Benchmark for ullmannite NiSbS

Thermal expansion at 300 K
- calculated, DFT (PBEsol): 10.2 10⁻⁶/K
- calculated, PET-OMAD-S (machine-learned potential): 11.09 10⁻⁶/K
- expt.: 11.12 10⁻⁶/K (ullmannite, 313 K)
- expt.: 11.1 10⁻⁶/K (ullmannite, 298 K)

Debye temperature
- calculated, PET-OMAD-S (machine-learned potential): 373.3 K
- calculated, DFT (PBEsol): 377.3 K
- calculated, r2SCAN meta-GGA: 370 K
- expt.: 310 K (calorimetric, low-temperature heat capacity)

Volume
- calculated, MACE-MPA-0 (machine-learned potential): 17.63 Å³/atom
- calculated, r²SCAN+rVV10: 17.19 Å³/atom
- calculated, PET-OMAD-S (machine-learned potential): 16.77 Å³/atom
- calculated, PET-OMat-S (machine-learned potential): 17.53 Å³/atom
- calculated, DFT (PBEsol): 16.74 Å³/atom
- calculated, DFT (PBE): 17.62 Å³/atom
- calculated, DFT-LDA: 16.27 Å³/atom
- calculated, r2SCAN meta-GGA: 17.41 Å³/atom
- expt.: 16.95 Å³/atom (diffraction)

Band gap
- calculated, DFT (PBEsol): 0.00 eV
- calculated, DFT-LDA: 0.00 eV
- calculated, r²SCAN+SOC: 0.00 eV
- calculated, HSE06 hybrid DFT: 0.00 eV
- calculated, DFT (PBE): 0.00 eV
- calculated, r²SCAN+rVV10: 0.00 eV
- calculated, r2SCAN meta-GGA: 0.00 eV
- expt.: 0 eV (metallic, no gap)

Density
- calculated, DFT (PBEsol): 7.025 g/cm³
- calculated, DFT (PBE): 6.67 g/cm³
- calculated, r2SCAN meta-GGA: 6.76 g/cm³
- calculated, r²SCAN+rVV10: 6.84 g/cm³
- expt.: 6.85 g/cm³ (ullmannite)
- expt.: 6.65 g/cm³ (ullmannite, specific gravity of mineral)
- expt.: 6.7 g/cm³ (ullmannite)

Lattice constant a
- calculated, r2SCAN meta-GGA: 5.93 Å
- calculated, DFT (PBEsol): 5.857 Å
- calculated, DFT (PBE): 5.956 Å
- expt.: 5.881 Å (diffraction)
- expt.: 5.934 Å (diffraction)